* Mg₂TiGeO₆ in R3, (101̄0) biaxial strain, ε = -0.8%: MACE-MPA-0 (machine-learned potential) volume 10 Å³ per atom
* SiC (silicon carbide) in R3̄m: GFN1-xTB (tight binding) volume 12 Å³ per atom [experiment: SiC (R3m): volume 10.36 Å³/atom (diffraction)]
* MnVO₂S₂ in Pm: DFT-PBEsol volume 13 Å³ per atom
* D022 niobium trialuminide: DFT (LDA) volume 15 Å³ per atom
* tetragonal rutile tin dioxide: DFT-PBEsol volume 12 Å³ per atom [experiment: volume 11.91 Å³/atom (diffraction)]
* HfZrTa2O8 in Pm, -3% uniaxial strain along [100]: DFT (r2SCAN) volume 11 Å³ per atom
* Pb₆S₅Se in C2/m, (100) biaxial strain, ε = +1.5%: PET-OMat-S (machine-learned potential) volume 28 Å³ per atom
* Li7Ge2 in Cmmm: PET-OMAD-S (machine-learned potential) volume 15 Å³ per atom
* FeNiB₂ in Pmc2₁: MACE-MPA-0 (machine-learned potential) volume 8 Å³ per atom
* hexagonal barium zirconium selenide: DFT-PBE volume 29 Å³ per atom
* Co2NiSi6 in I4/mmm, +1% uniaxial strain along [100]: MACE-MPA-0 (machine-learned potential) volume 13 Å³ per atom
* Na₃LiCl₃I in R3m: SevenNet-l3i5+D3(BJ) (machine-learned potential) volume 23 Å³ per atom